First-principles data

WC run on Hg5SnS3TeSe2 [Cm], on the lattice of SnPb5S3TeSe2 finished: theoretical energy gap = 0.26 eV
DFT-r2SCAN run on Ni2RuCdC [P4/mmm], +1.5% uniaxial strain along [100] finished: theoretical energy gap = 0.00 eV
DFT-HSE06 run on RhCaSe3 [Cmcm], +2% biaxial strain in the (001) plane finished: theoretical energy gap = 0.00 eV
DFT (LDA) run on NaC9H7O7 [P-1], -1.5% uniaxial strain along [001] (remark: doubtful) finished: m_e* = 9.05 m_e
OFR2 run on CH4N2Se [Pnma] finished: theoretical energy gap = 3.21 eV
SCAN run on Ge2SnS2Te [P-3m1] (remark: doubtful: the gap is so narrow that the bands may be crossed or inverted) finished: theoretical energy gap = 0.02 eV
DFT-HSE06 run on delafossite ScCuO2 [R-3m] finished: theoretical minimum vertical band gap = 3.684 eV [measured: optical gap = 3.88 eV (3-layer polytype, powder, UV-vis absorption spectra)]
DFT-PBEsol run on Ca3Sc2O6 [I4/mmm] finished: ΔH_f = -3.16 eV/atom
DFT-r2SCAN run on tetragonal CsO2 (remark: without LO-TO splitting) finished: highest Γ-point phonon frequency = 1192 cm-1 [measured: highest zone-centre phonon = 1137 cm⁻¹ (300 K, Raman)]
BEEF-vdW run on PbBi2FeO6 [R3] finished: theoretical energy gap = 0.00 eV
WC run on vacancy-ordered double perovskite PtCs2Cl6 finished: theoretical energy gap = 1.82 eV [measured: optical gap = 2.16 eV (powder)]
DFT-HSE06 run on Sr2Pd4As3Bi [P-4m2] finished: near-Fermi-level density of states (DOS, window half-width ≈ 0.2 eV) = 0.366 states/eV per atom
GFN1-xTB (tight binding) run on Al4NAs3 [Pmm2] finished: cell volume per atom = 18.6 A^3/atom
DFT-r2SCAN run on Al2Se3 [I41md] finished: cell volume per atom = 27.8 A^3/atom [measured: Al2Se3 (Cc): volume = 24.63 Å³/atom (diffraction)]
RPA@PBEsol run on CuCoP [F-43m] (remark: doubtful: it includes the strain energy of another functional's geometry) finished: ΔH_f = -0.11 eV/atom
vdW-DF3-opt2 run on Ag4Cu3Al [I4/mmm] finished: near-Fermi-level density of states (DOS, window half-width ≈ 0.2 eV) = 0.298 states/eV per atom